Relaxed structures from a DFT study of GaSb (F-43m) with Ge on 3.12% of the Sb sites (5.5×10²⁰ cm⁻³); periodic array of neutral dopants, at the undoped r2SCAN+rVV10 lattice

They can include metastable forms, forms that only their symmetry keeps from distorting, and reference structures, such as a clean host or a free molecule. Many lattices were held, and may come from another functional.

A doped cell (32 Ga, 1 Ge and 31 Sb atoms), relaxed in r2SCAN on the undoped crystal's lattice:
64
Lattice="12.2093 0 0 0 12.2093 0 0 0 12.2093" pbc="T T T"
Ga 3.055 3.038 0.001
Ga 0.003 6.116 0.002
Ga 9.173 9.156 0.001
Ga 6.094 12.207 0.001
Sb 1.513 1.498 1.502
Sb 7.634 1.52 1.525
Sb 4.578 4.576 1.525
Sb 10.69 4.576 1.525
Sb 7.633 7.632 1.524
Sb 1.547 7.655 1.501
Sb 4.555 10.664 1.501
Sb 10.713 10.697 1.502
Ga 0.01 3.04 3.044
Ga 3.049 6.113 3.044
Ga 0.004 9.154 3.041
Ga 6.098 9.163 3.044
Ga 3.056 12.207 3.041
Ga 9.17 12.2 3.044
Ga 6.106 3.048 3.052
Ga 9.161 6.105 3.052
Sb 4.579 1.521 4.581
Sb 10.689 1.521 4.58
Sb 1.53 4.575 4.581
Sb 7.634 4.577 4.58
Sb 4.579 7.632 4.58
Sb 10.69 7.631 4.581
Sb 1.529 10.682 4.579
Sb 7.635 10.68 4.581
Ga 3.049 3.039 6.118
Ga 9.161 3.049 6.108
Ga 0.01 6.112 6.116
Ga 6.106 6.104 6.108
Ga 3.055 9.156 6.119
Ga 9.172 9.161 6.118
Ga 0.003 12.207 6.119
Ga 6.098 12.2 6.117
Sb 7.634 1.521 7.636
Sb 4.579 4.576 7.636
Sb 10.689 4.576 7.635
Sb 7.635 7.631 7.636
Sb 1.545 1.497 7.659
Sb 1.513 7.654 7.658
Sb 4.556 10.697 7.658
Sb 10.713 10.665 7.66
Ga 0.004 3.037 9.159
Ga 6.098 3.04 9.166
Ga 3.056 6.116 9.159
Ga 9.17 6.112 9.166
Ga 6.094 9.155 9.159
Ga 9.173 12.206 9.159
Ga 0.11 9.261 9.266
Ga 2.949 12.101 9.265
Sb 4.555 1.498 10.668
Sb 10.713 1.497 10.7
Sb 1.529 4.577 10.685
Sb 7.635 4.575 10.685
Sb 4.555 7.656 10.702
Sb 10.712 7.655 10.669
Ge 1.527 10.684 10.682
Sb 7.633 10.681 10.685
Ga 2.946 9.264 12.102
Ga 0.11 12.1 12.104
Ga 9.172 3.038 12.205
Ga 6.098 6.112 12.204
